## trigonal Ba₃Se₂Po (space group P3̄m1, no. 164)
DFT-PBEsol results
volume per atom: 37.9 Å3/atom

## monoclinic Rb₂Cu₂HfTe₄ (space group C2/m, no. 12)
DFT (r2SCAN) results
volume per atom: 29.9 Å3/atom

## tetragonal BaAg₂Sn₂ (space group I4/mmm, no. 139)
DFT (r2SCAN) results
volume per atom: 27.0 Å3/atom
experiment: volume = 26.26 Å³/atom (diffraction)

## monoclinic BaHfSn₂O₇ (space group C2, no. 5)
DFT (r2SCAN) results
volume per atom: 15.8 Å3/atom

## cubic ordered Cs₀.₅Rb₀.₅NbN₂ (space group F4̄3m, no. 216)
DFT (r2SCAN) results
volume per atom: 21.8 Å3/atom

## orthorhombic Ag₅Cu (space group Amm2, no. 38)
DFT-PBEsol results
volume per atom: 15.9 Å3/atom

## tetragonal BaLa₄Mg (space group P4/mmm, no. 123)
DFT (r2SCAN) results
volume per atom: 38.6 Å3/atom

## tetragonal Ti₂IrCo₂PtAl₂ (space group P4̄m2, no. 115)
DFT (r2SCAN) results
volume per atom: 13.7 Å3/atom

## Hf3CuC (space group Cmcm)
DFT-PBEsol results
volume per atom: 16.0 Å3/atom

## cubic SmTl₃ (space group Pm3̄m, no. 221)
DFT-PBEsol results
volume per atom: 26.8 Å3/atom
experiment: volume = 26.16 Å³/atom (diffraction)

## monoclinic Hf₃SnS₄Se₂Te₂ (space group Cm, no. 8)
r²SCAN+D3(BJ) results
volume per atom: 25.8 Å3/atom

## cubic Mn₃Ga (space group Pm3̄m, no. 221)
PET-OMat-S (machine-learned potential) results
volume per atom: 12.1 Å3/atom

## monoclinic ordered In₀.₅Ga₀.₅S (space group Cm, no. 8)
r²SCAN+D3(BJ) results
remark: doubtful: it relaxed to a cell whose proportions differ from the given one's by over 8%
volume per atom: 22.3 Å3/atom

## UGe3 (space group Pm-3m)
PBEsol+SOC results
volume per atom: 17.9 Å3/atom
experiment: volume = 18.60 Å³/atom (diffraction)

## tetragonal Sc₅GeS₄ (space group I4/m, no. 87)
PET-OMat-S (machine-learned potential) results
volume per atom: 18.5 Å3/atom

## rhombohedral KHoS₂ (space group R3̄m, no. 166)
DFT (r2SCAN) results
remark: not the ground state
volume per atom: 25.6 Å3/atom
experiment: volume = 25.39 Å³/atom (303 K, diffraction)